DFT results

* BaY2S2Se2 [Cccm]: AM05 direction-averaged hole mass m_h (harmonic mean) 1.160 m₀
* Cu₂HgGeS₂Te₂ [Fmm2]: HSE06 (remark: doubtful) calculated band gap 0.58 eV
* TiVGe₂Si₂ [F222]: r2SCAN electronic density of states near the Fermi level (within about 0.2 eV) 0.328 states/eV per atom, Drude plasma energy ħω_p averaged over directions 3.851 eV, ⟨ρλ⟩ (orientational average) 19.83 10⁻¹⁶ Ω m²
* Zn₂RuGa₃ [R3̄m]: PBEsol formation energy -0.05 eV atom⁻¹
* RbLiZnF₆ [P312]: PBEsol cell volume per atom 15.5 Å³ per atom
* BaMg4Ga2Pb [P4/mmm]: PET-OMAD-S (machine-learned potential) bulk modulus 38 GPa
* GeSi₂ [Imma], ε_biax = -3% in the (001) plane: PBEsol cell volume per atom 20.1 Å³ per atom
* Mo₂Rh [Cmme]: r2SCAN calculated band gap 0.00 eV
* TaNb₃C₂Sb₂ [P3m1]: r2SCAN+SOC formation energy -0.47 eV atom⁻¹
* MgPt₆Sn [P4/mmm], fixed MgPt₆Al cell: r2SCAN calculated band gap 0.00 eV
* HgSe [Pnma], -1.5% biaxial strain in the (100) plane: HSE06+D3(BJ) calculated minimum direct energy gap 0.766 eV, E_strained − E_unstrained 2.636 meV/atom, average in-plane stress (σ_xx + σ_yy)/2 (tensile > 0) -1.060 GPa [experiment: unstrained HgSe (F-43m): band gap 0.0 eV (zero-gap material)]
* ScZnAlO₄ [R3m], under uniaxial strain of +1.2% in the [0001] direction: HSE06+BSE lowest direct exciton binding energy 0.486 eV, optical gap (lowest bright exciton) 4.505 eV, refractive index at 589 nm including excitonic effects 2.005
* Mg₂HfTiN₄ [P2/m], under uniaxial strain of +0.5% in the [001] direction: PBEsol E_strained − E_unstrained 0.316 meV/atom, applied uniaxial stress (σ > 0 for tension) 2.139 GPa
* KZrF₅ [Immm], ε_biax = -0.5% in the (001) plane: r2SCAN+SOC calculated minimum direct energy gap 6.784 eV
* kesterite Cu2ZnSnSe4 [I-4]: r2SCAN formation energy -0.47 eV atom⁻¹ [experiment: formation enthalpy -392 kJ/mol (calorimetry of direct synthesis from the elements)]
* Sr2Cr2OSe2F2 [I4/mmm], at 12 GPa: PBEsol cell volume per atom 14.1 Å³ per atom